First-principles data

We ran DFT-PBEsol on w-BN (space group P63mc) (+1% biaxial strain in the (11-20) plane) and found that its lattice constant a is 2.560 Å, its lattice constant c is 4.247 Å, its density is 3.439 g/cm³, its mean distance to the nearest neighbour is 1.564 Å, its shortest distance from B to its first shell of neighbours is 1.564 Å and its longest distance from B to its first shell of neighbours is 1.591 Å. In the lab, unstrained BN (w-BN, wurtzite-like, P63mc) shows a density of 3.49 g/cm³. In the lab, unstrained BN (wurtzite (B4), P63mc) shows a = 2.55, c = 4.215 Å (X-ray powder diffraction).
When NbVN<sub>2</sub> (space group P4/mmm) is calculated with DFT-PBEsol, the lattice constant a is 3.006 Å, the lattice constant c is 4.245 Å, the density is 7.440 g/cm³ and the mean distance to the nearest neighbour is 2.122 Å.
When AgNiAsCl (space group R3m) is calculated with DFT-PBE, the lattice constant a is 3.422 Å, the lattice constant c is 22.09 Å, the density is 6.157 g/cm³ and the mean distance to the nearest neighbour is 2.456 Å.
When ordered Mg<sub>0.2</sub>Zn<sub>0.8</sub>O (space group C2/m) (+0.75% uniaxial strain along [001]) is calculated with DFT-r2SCAN, the lattice constant a is 9.981 Å, the lattice constant b is 3.006 Å, the lattice constant c is 7.425 Å, the density is 6.282 g/cm³, the mean distance to the nearest neighbour is 2.118 Å and the shortest distance from O to its first shell of neighbours is 2.108 Å.
We ran DFT (LDA) on alpha-Sn (at 1.5 GPa) and found that its lattice constant a is 6.400 Å, its density is 6.017 g/cm³ and its mean distance to the nearest neighbour is 2.771 Å. Experiment gives Sn (grey, diamond, Fd-3m) at ambient pressure a density of 5.75 g/cm³ (298 K). Experiment gives Sn (α (grey, cubic), Fd-3m) at ambient pressure a = 6.49 Å.
When Mg<sub>2</sub>SO (space group P4/mmm) (+0.5% biaxial strain in the (001) plane) is calculated with DFT-PBEsol, the lattice constant a is 3.418 Å, the lattice constant c is 4.744 Å, the density is 2.896 g/cm³, the mean distance to the nearest neighbour is 2.372 Å, the shortest distance from S to its first shell of neighbours is 2.372 Å and the longest distance from S to its first shell of neighbours is 2.417 Å.
When VReTe<sub>4</sub> (space group P-6m2) (at 0.5 GPa) is calculated with rVV10, the lattice constant a is 3.670 Å, the lattice constant c is 13.54 Å, the density is 7.859 g/cm³ and the mean distance to the nearest neighbour is 2.735 Å.
When Zr5FeSn3 (space group P63/mcm) is calculated with DFT-PBE, the lattice constant a is 8.707 Å and the lattice constant c is 5.829 Å.
We ran DFT-PBE on TiCoSi (space group Pnma) and found that its lattice constant a is 6.121 Å, its lattice constant b is 3.710 Å and its lattice constant c is 6.890 Å. Experimentally, TiCoSi (Pnma) has a = 6.1 Å (powder, Guinier X-ray diffraction, on the paper's own axes).
When Sr<sub>3</sub>ZrHfTiO<sub>9</sub> (space group Amm2) is calculated with DFT (LDA), the lattice constant a is 4.008 Å, the lattice constant b is 5.666 Å, the lattice constant c is 17.10 Å, the density is 6.197 g/cm³, the mean distance to the nearest neighbour is 2.101 Å and the shortest distance from Zr to its first shell of neighbours is 2.020 Å.
We ran DFT-r2SCAN on Ge<sub>2</sub>Sb<sub>2</sub>S<sub>5</sub> (space group Cm) (-0.8% uniaxial strain along [001]) and found that its lattice constant a is 12.21 Å, its lattice constant b is 5.478 Å, its lattice constant c is 8.552 Å, its density is 4.240 g/cm³, its mean distance to the nearest neighbour is 2.486 Å and its shortest distance from Ge to its first shell of neighbours is 2.384 Å.
When Ag<sub>3</sub>Cu<sub>3</sub>Sn<sub>2</sub> (space group Pm) is calculated with DFT-PBE, the lattice constant a is 4.944 Å, the lattice constant b is 4.498 Å, the lattice constant c is 6.180 Å, the density is 9.085 g/cm³, the mean distance to the nearest neighbour is 2.733 Å and the β of the conventional cell is 91.44 °.
We ran DFT-PBEsol on YTaO4 (space group P-4m2) and found that its lattice constant a is 3.555 Å, its lattice constant c is 5.320 Å, its density is 8.247 g/cm³, its mean distance to the nearest neighbour is 2.097 Å, its shortest distance from Ta to its first shell of neighbours is 2.024 Å and its longest distance from Ta to its first shell of neighbours is 2.271 Å. In experiments on YTaO4 (phase not stated), the density is 7.5 g/cm³ (Nb-activated phosphor).
We ran DFT-PBEsol on ordered Sc<sub>0.5</sub>In<sub>0.25</sub>Ga<sub>0.25</sub>N (space group Pmmm) and found that its lattice constant a is 3.135 Å, its lattice constant b is 4.522 Å, its lattice constant c is 6.305 Å, its density is 6.140 g/cm³ and its mean distance to the nearest neighbour is 2.186 Å.
We ran DFT-PBEsol on wurtzite InP (space group P6<sub>3</sub>mc) (+1% biaxial strain in the (0001) plane) and found that its lattice constant a is 4.184 Å, its lattice constant c is 6.762 Å, its density is 4.724 g/cm³, its mean distance to the nearest neighbour is 2.551 Å, its shortest distance from In to its first shell of neighbours is 2.551 Å and its longest distance from In to its first shell of neighbours is 2.554 Å. Measurements on InP (P63mc) find a = 4.142, c = 6.801 Å (nanostructure, X-ray diffraction). Measurements on unstrained InP (zincblende, F-43m) find a density of 4810 kg/m³, or 4.81 g/cm³ (298 K).
We ran DFT-PBEsol on Fe<sub>2</sub>GeS<sub>2</sub>Se (space group Pc) (-0.8% uniaxial strain along [001]) and found that its lattice constant a is 5.695 Å, its lattice constant b is 5.625 Å, its lattice constant c is 5.665 Å, its density is 6.466 g/cm³, its mean distance to the nearest neighbour is 2.212 Å and its shortest distance from S to its first shell of neighbours is 2.116 Å.
We ran DFT (LDA) on ordered In<sub>0.75</sub>Ga<sub>0.125</sub>Al<sub>0.125</sub>N (space group P3m1) and found that its lattice constant a is 6.809 Å, its lattice constant c is 5.526 Å, its density is 6.718 g/cm³, its mean distance to the nearest neighbour is 1.991 Å, its shortest distance from Al to its first shell of neighbours is 1.876 Å and its longest distance from Al to its first shell of neighbours is 1.908 Å.
We ran DFT-r2SCAN on CoNi<sub>3</sub>Ge<sub>2</sub>Si<sub>2</sub> (space group Pmm2) (-3.6% uniaxial strain along [010]) and found that its lattice constant a is 3.212 Å, its lattice constant b is 3.165 Å, its lattice constant c is 18.93 Å, its density is 7.531 g/cm³, its mean distance to the nearest neighbour is 2.332 Å and its shortest distance from Ni to its first shell of neighbours is 2.260 Å.
When Li4NbO4 (space group I4/m) is calculated with DFT-PBEsol, the lattice constant a is 7.629 Å, the lattice constant c is 3.259 Å, the density is 3.233 g/cm³, the mean distance to the nearest neighbour is 1.923 Å, the shortest distance from Li to its first shell of neighbours is 1.921 Å and the longest distance from Li to its first shell of neighbours is 2.043 Å.
We ran DFT-PBE on TiVC<sub>2</sub> (space group R-3m) (-1% biaxial strain in the (11-20) plane) and found that its lattice constant a is 2.977 Å, its lattice constant c is 14.57 Å, its density is 5.427 g/cm³, its mean distance to the nearest neighbour is 2.086 Å, its shortest distance from C to its first shell of neighbours is 2.073 Å and its longest distance from C to its first shell of neighbours is 2.141 Å.
We ran PBE+U on Cu<sub>2</sub>FeMo<sub>2</sub>O<sub>8</sub> (space group P-1) and found that its lattice constant a is 5.088 Å, its lattice constant b is 5.695 Å and its lattice constant c is 6.025 Å.
We ran DFT-PBEsol on InGa<sub>3</sub>Al<sub>2</sub>N<sub>6</sub> (space group Cm) (-1% uniaxial strain along [010]) and found that its lattice constant a is 11.85 Å, its lattice constant b is 3.177 Å, its lattice constant c is 7.674 Å, its density is 5.498 g/cm³, its mean distance to the nearest neighbour is 1.929 Å and its shortest distance from Al to its first shell of neighbours is 1.891 Å.
We ran DFT-PBE on ordered PbSnSTe<sub>0.5</sub>Se<sub>0.5</sub> (space group Pmm2) (+2% biaxial strain in the (001) plane) and found that its lattice constant a is 4.368 Å, its lattice constant b is 6.277 Å, its lattice constant c is 17.95 Å, its density is 6.226 g/cm³, its mean distance to the nearest neighbour is 2.921 Å and its shortest distance from Se to its first shell of neighbours is 3.029 Å.
When Sr<sub>2</sub>HfSnO<sub>6</sub> (space group P4/mmm) (at 2 GPa) is calculated with DFT-PBEsol, the lattice constant a is 4.080 Å, the lattice constant c is 8.099 Å, the density is 7.000 g/cm³, the mean distance to the nearest neighbour is 2.193 Å, the shortest distance from Hf to its first shell of neighbours is 2.040 Å and the longest distance from Hf to its first shell of neighbours is 2.044 Å.
When In<sub>2</sub>ScAlO<sub>6</sub> (space group Cm) (-1% uniaxial strain along [100]) is calculated with DFT-PBE, the lattice constant a is 11.61 Å, the lattice constant b is 3.184 Å, the lattice constant c is 6.819 Å, the density is 5.418 g/cm³, the mean distance to the nearest neighbour is 1.996 Å and the shortest distance from Al to its first shell of neighbours is 1.827 Å.
We ran DFT-PBEsol on Ba2ZrSnO6 (space group Fm-3m) (at 6 GPa) and found that its lattice constant a is 8.205 Å, its density is 6.980 g/cm³, its mean distance to the nearest neighbour is 2.217 Å, its shortest distance from Ba to its first shell of neighbours is 2.901 Å, its longest distance from Ba to its first shell of neighbours is 2.901 Å and its change in volume is -3.414 %.
When TmCr<sub>6</sub>Sn<sub>6</sub> (space group Cmmm) is calculated with DFT-PBE, the lattice constant a is 5.673 Å, the lattice constant b is 9.386 Å and the lattice constant c is 9.119 Å.
We ran DFT-PBEsol on L10 PdZn (space group P4/mmm) and found that its lattice constant a is 2.851 Å, its lattice constant c is 3.372 Å, its density is 10.41 g/cm³, its mean distance to the nearest neighbour is 2.628 Å, its shortest distance from Pd to its first shell of neighbours is 2.628 Å and its longest distance from Pd to its first shell of neighbours is 2.851 Å. When it is measured, a = 2.899, c = 3.346 Å (diffraction).
We ran DFT-PBE on AgLiTa<sub>2</sub>O<sub>6</sub> (space group Cmmm) (at 6 GPa) and found that its lattice constant a is 7.677 Å, its lattice constant b is 7.724 Å, its lattice constant c is 3.945 Å, its density is 8.131 g/cm³, its mean distance to the nearest neighbour is 2.072 Å and its shortest distance from Ta to its first shell of neighbours is 1.973 Å.
We ran PBE+D3(BJ) on CdCl2-type NiCl<sub>2</sub> (-2% biaxial strain in the (0001) plane) and found that its lattice constant a is 3.380 Å, its lattice constant c is 17.31 Å, its density is 3.771 g/cm³, its mean distance to the nearest neighbour is 2.367 Å, its shortest distance from Cl to its first shell of neighbours is 2.367 Å and its longest distance from Cl to its first shell of neighbours is 2.367 Å. Experiment gives unstrained NiCl2 (R-3m) a = 3.478, c = 17.41 Å. Experiment gives unstrained NiCl2 (hexagonal, R-3m) a density of 3.55 g/cm³ (298 K).
We ran DFT-PBEsol on Co<sub>3</sub>Au<sub>3</sub>Sn<sub>2</sub> (space group Amm2) (-2% uniaxial strain along [100]) and found that its lattice constant a is 3.997 Å, its lattice constant b is 5.659 Å, its lattice constant c is 11.48 Å, its density is 12.85 g/cm³, its mean distance to the nearest neighbour is 2.574 Å and its shortest distance from Sn to its first shell of neighbours is 2.613 Å.
When LiCuZrS<sub>3</sub> (space group Cmcm) (+2.25% biaxial strain in the (001) plane) is calculated with DFT-PBE, the lattice constant a is 3.737 Å, the lattice constant b is 12.63 Å, the lattice constant c is 9.716 Å, the density is 3.737 g/cm³, the mean distance to the nearest neighbour is 2.434 Å and the shortest distance from S to its first shell of neighbours is 2.278 Å.